PBEsol predicts that ordered Hg₀.₅Zn₀.₅Te (#160) has a bulk modulus of 45 GPa.

LAK gives zinc-blende CdTe (F-43m) (at 1.5 GPa) a theoretical smallest direct gap of 1.252 eV. As measured, CdTe (F-43m) at ambient pressure has a band gap of 1.51 eV (single crystal, 300 K, optical absorption).

PBEsol predicts that intermetallic TaWTi₂ (#225) has a density of 11.86 g/cm³, a mean distance to the nearest neighbour of 2.757 Å, a lattice constant a of 6.366 Å and a mean distance from the Ti site to its 8 nearest neighbours of 2.757 Å.

LDA predicts that Cu3Sn (Fm-3m) (on the lattice of Cu3Al) has a density of states within about 0.2 eV of the Fermi level of 0.185 states/eV per atom and a mean Fermi velocity of 13.38 10⁵ m/s.

PET-MAD-S 1.6 (machine-learned potential) gives titanium molybdenum nitride (TiMoN₂) (#44) (-0.8% biaxial strain in the (001) plane) an energy relative to the unstrained cell of 2.460 meV/atom and a mean in-plane stress, positive in tension of -5.042 GPa.

PW91 predicts that MgGeN₂ (#166) (+3% biaxial strain in the (0001) plane) has a hole mass (harmonic mean over directions) of 0.475 m_e, an energy relative to the unstrained cell of 25.89 meV/atom and a mean in-plane stress, positive in tension of 13.54 GPa.

PET-OMAD-S (machine-learned potential) predicts that intermetallic NaHg₂ (#191) has a lowest optical phonon at the zone centre (negative if imaginary) of 34.65 cm⁻¹.

PBE0 predicts that Sc2AlN3 (I4/mmm) has a theoretical smallest direct gap of 2.170 eV.

PBE predicts that CdZn₂S₂Te (#156) (remark: doubtful: the gap is so narrow that the bands may be inverted) has a hole mass (harmonic mean over directions) of 0.191 m_e.

PBE predicts that hcp Hf has a density of states within about 0.2 eV of the Fermi level of 0.797 states/eV per atom, a Drude plasma energy (mean over directions) of 4.177 eV, a Drude plasma energy (in the basal plane) of 4.108 eV, a Drude plasma energy (along c) of 4.311 eV, a resistivity times mean free path, ρλ (mean over directions) of 13.72 10⁻¹⁶ Ω m² and a resistivity times mean free path, ρλ (in the basal plane) of 15.05 10⁻¹⁶ Ω m².

PBE gives cobalt phosphide (Co₂P) (#225) (on the lattice of Ir2P) (remark: doubtful) a density of states within about 0.2 eV of the Fermi level of 0.845 states/eV per atom.

LDA gives SnAs (Fm-3m) (on the lattice of SnTe) a theoretical band gap of 0.0 eV.